Simulation summary

Calculations on AgCuI$_2$ in I$\bar{4}$2d with the RPA on the volume (on r2SCAN's orbitals) yield a volume by the RPA of 30.91 Å³ per atom.
Calculations on TaGaAl$_2$ in I4/mmm with r2SCAN yield a shear modulus of 110 GPa and a Young's modulus of 264 GPa.
Calculations on Rb2PbSe2 in P21/c with r2SCAN+rVV10 yield an energy of formation of -1.04 eV/atom.
Calculations on GdVO$_4$ in I4$_1$/amd with r2SCAN+U yield a density of 5.48 g/cm³ and an energy above competing phases of -204 meV/atom. Experiment gives it a density of 5.47 g/cm³ (single crystal).
With r2SCAN, we obtain for the (121) facet of GdScO$_3$ in Pnma an ionization energy of 6.31 eV.
With HSE06, we obtain for BiGaO$_4$ in P2/c a computed band gap of 1.31 eV.
With r2SCAN, we obtain for ScIrO$_4$ in P2/c a density of 7.35 g/cm³, an energy above competing phases of 74 meV/atom, a cohesive energy of 5.76 eV/atom and a states at Fermi level of 0.21 per eV per atom.
Calculations on the (101) facet of ordered CuAlSe$_{1.5}$S$_{0.5}$ in C2 with r2SCAN+rVV10 yield a surface energy of 0.69 J/m2.
Calculations on the (10$\bar{1}$) facet of CsBaPO$_4$ in P2$_1$/m with r2SCAN yield a surface energy of 0.28 J/m2.
With r2SCAN, we obtain for Mo2Fe21C6 in Fm-3m a volume of 10.0 Å³/atom.
Calculations on the (10-11) surface of LiFe6Ge6 in P6/mmm with r2SCAN yield a surface energy of 1.44 J/m2.
With r2SCAN, we obtain for the (110) facet of cubic CaAuBi a work function of 3.41 eV.
With r2SCAN+U, we obtain for MgNi$_2$F$_6$ in P$\bar{3}$1m a shear modulus of 51 GPa and a Young's modulus of 131 GPa.
With r2SCAN, we obtain for the (011) facet of monoclinic LiYO$_2$ a surface energy of 0.93 J/m2.
Calculations on Pr$_2$Fe$_3$CoGe$_4$ in P$\bar{4}$m2 with r2SCAN (remark: 4f moments left out; the magnetic order is undecided) yield a net moment of 0.00 μB/atom.
With r2SCAN+rVV10, we obtain for CsLu2Cu3Se5 in Cmcm a volume of 22.6 Å³/atom. As measured, it has a volume of 23.17 Å³/atom (diffraction).